First-principles data

Q: What does HSE give for Ge15Si8 in Pm-3n?
A: The calculated VBM–CBM gap is 2.19 eV.

Task: estimate the G0W0 with spin-orbit coupling result for CaCdZnAs<sub>2</sub> in #156.
Answer: calculated VBM–CBM gap 1.00 eV

Q: What does HSE give for MgBeH4 in Pnma?
A: The calculated VBM–CBM gap is 4.97 eV.

Q: What does HSE give for cadmium gallate spinel?
A: The calculated VBM–CBM gap is 3.41 eV.
When CdGa2O4 (Fd-3m) is measured, the band gap is 3.5 eV (powder, diffuse reflectance).

Task: estimate the HSE result for Mg3MoN4 in Pmn21.
Answer: calculated VBM–CBM gap 4.26 eV

Task: estimate the DD-r²SCANH result for Al17P18H3 in R3m.
Answer: calculated VBM–CBM gap 2.96 eV

Q: What does HSE give for BaIrF6 in R-3?
A: The calculated VBM–CBM gap is 2.15 eV.

Q: What does HSE give for Ba<sub>2</sub>Pt<sub>3</sub>O<sub>8</sub> in #166?
A: The calculated VBM–CBM gap is 1.96 eV.

Task: estimate the HSE result for magnesium phosphide (Mg<sub>3</sub>P<sub>2</sub>) in #137.
Answer: calculated VBM–CBM gap 2.11 eV
Measurements on Mg3P2 (Ia-3) find a band gap of 1.6 eV (approximate value).

Task: estimate the HSE result for Bi2Hf24Zr11Ge11O96 in C2.
Answer: calculated VBM–CBM gap 2.13 eV

Task: estimate the HSE result for Li<sub>2</sub>Mg<sub>3</sub>ZrO<sub>6</sub> in #70.
Answer: calculated VBM–CBM gap 6.39 eV

Task: estimate the G0W0 with spin-orbit coupling result for Mg<sub>3</sub>Te<sub>2</sub>I<sub>2</sub> in #166.
Answer: calculated VBM–CBM gap 2.43 eV

Q: What does r²SCAN give for LiYMgN<sub>2</sub> in #156?
A: The calculated VBM–CBM gap is 2.59 eV.

Task: estimate the HSE result for NbO(AsO<sub>4</sub>) in #9.
Answer: calculated VBM–CBM gap 5.02 eV

Q: What does G0W0 with spin-orbit coupling give for Ba<sub>3</sub>V<sub>6</sub>O<sub>17</sub>(O<sub>2</sub>) in #1?
A: The calculated VBM–CBM gap is 4.06 eV.

Task: estimate the HSE result for Cs<sub>2</sub>Mo<sub>3</sub>O<sub>10</sub> in #15.
Answer: calculated VBM–CBM gap 4.93 eV